Compound; Symmetry; Case; Functional; Remark; Result; expt.
AsC2Ti3; R-3m; -; r2SCAN meta-GGA; -; "shear modulus of elasticity 107 GPa; tensile modulus 273 GPa"; -
eta2-AlCu(10-1); -; -; RPBE; -; γ_surf 1.13 J m-2; -
B3LuPt(010); Cmcm; -; RPBE; -; "E_ads(H) from RPBE -0.58 eV; E_ads of OH (RPBE) -0.61 eV; H adsorption energy minus OH adsorption energy (RPBE) 0.03 eV"; -
Sb3Se4Ta17; Cmm2; -; r2SCAN meta-GGA; -; calculated bandgap energy 0.00 eV; -
Ca12Si3O16(OH)4; P42/n; -; DFT (PBEsol); -; calculated Eg (direct) 4.09 eV; -
Ba4Cs2CuGe4Si25Zn4(112); I-4; -; r2SCAN meta-GGA; -; γ_surf 0.91 J m-2; -
IS2SnY; Pnma; -; HSE06 hybrid DFT; -; calculated bandgap energy 2.48 eV; -
CsPt50; I4/m; -; DFT (PBEsol); -; "density 21.05 g cm⁻³; energy relative to competing phases 104 meV per atom; density of states at the Fermi level 1.91 per eV per atom"; -
B2BiSe4; P4/nnc; -; r2SCAN+rVV10; -; magnetic moment 0.00 Bohr magnetons per atom; -
Hf32Pb16O; I-42m; no spin; r2SCAN meta-GGA; -; cell volume per atom 22.1 Å^3/atom; -
La2PbSb2Te3; Cmcm; -; r2SCAN+rVV10; -; cell volume per atom 31.5 Å^3/atom; -
Al6CaMg2O12; P-6; -; HSE06 hybrid DFT; -; magnetic moment 0.00 Bohr magnetons per atom; -
zirconium nickel tin(210); Pnma; -; r2SCAN meta-GGA; -; WF 3.97 eV; -
N12Si8Ti(001); Pm; -; r2SCAN meta-GGA; may be polar; γ_surf 2.28 J m-2; -
B2OsY; Pnma; neutral Y-site vacancy (V_Y); r2SCAN meta-GGA; -; change in total cell magnetization due to one vacancy 0.00 μB; -
RuPt4; R-3m; ion: C, by: interstitial, directions: 1; a learned potential (on structures that it relaxed and DFT didn't); -; MLIP migration barrier of interstitial C along the lowest-energy path 1.92 eV; -
Hf2CuGe2PS; P4/nmm; -; DFT (PBEsol); -; magnetic moment 0.00 Bohr magnetons per atom; -
α-chromia; -; -; r2SCAN+U; -; magnetic moment 0.00 Bohr magnetons per atom; -
Sc3SbTe3; P2/m; -; r2SCAN+rVV10; -; "density 5.27 g cm⁻³; energy relative to competing phases 35 meV per atom; cohesion energy 4.60 eV/atom; density of states at the Fermi level 0.06 per eV per atom"; -
B12In2Ti7; P-6m2; -; r2SCAN meta-GGA; -; cell volume per atom 10.3 Å^3/atom; -
GeO6Si2; Pbcn; -; r2SCAN+rVV10; -; "energy separation to the next conduction band at the CBM 0.97 eV; closest approach in energy of the top valence band to the next lower band around the VBM 0.09 eV; hole effective mass in the lightest direction 0.61 m0; highest hole effective mass in any crystal direction 8.54 m0; magnitude of the exchange splitting of the valence band edge 0.00 eV; separation ΔE between the top valence band and the next lower band at the hole band edge 0.16 eV"; -
Ag2CdO4Ti; P2/c; -; HSE06 hybrid DFT; -; "calculated Eg (direct) 2.87 eV; calculated fundamental gap including spin–orbit effects 2.60 eV; density 6.56 g cm⁻³; energy relative to competing phases 27 meV per atom"; -
Ag8Ca3O48PdV16(100); P4; -; r2SCAN meta-GGA; -; γ_surf 0.68 J m-2; -
AmB16Y7; P6/mmm; -; r2SCAN meta-GGA; -; incompressibility 163 GPa; -
enargite (AsCu3S4); -; -; HSE06 hybrid DFT; -; "calculated Eg (direct) 0.94 eV; calculated fundamental gap including spin–orbit effects 0.94 eV"; smallest direct gap = 1.44 eV (optical and photocurrent spectra), band gap = 1.28 eV (powder, diffuse reflectance absorption edge)
Al7Ga2; R-3m; -; r2SCAN meta-GGA; -; "density 3.70 g cm⁻³; cohesion energy 3.39 eV/atom; density of states at the Fermi level 0.369 per eV per atom"; -
discandium carbide(211); Fd-3m; -; r2SCAN meta-GGA; -; γ_surf 1.73 J m-2; -
telluropalladinite (Pd9Te4); -; (10-1) face; RPBE; -; γ_surf 0.49 J m-2; -
CsFeOsSc4Te2; Pmm2; -; r2SCAN meta-GGA; -; formation energy per atom -0.81 eV/atom; -
Be2O7SiY2; P2_1; -; r2SCAN meta-GGA; -; "shear modulus of elasticity 93 GPa; tensile modulus 236 GPa"; -
tantalum triselenide(10-2); P2_1/m; -; r2SCAN+rVV10; -; WF 5.42 eV; -
FI3Zn2; Cmc2_1; -; HSE06 hybrid DFT; -; calculated bandgap energy 4.55 eV; -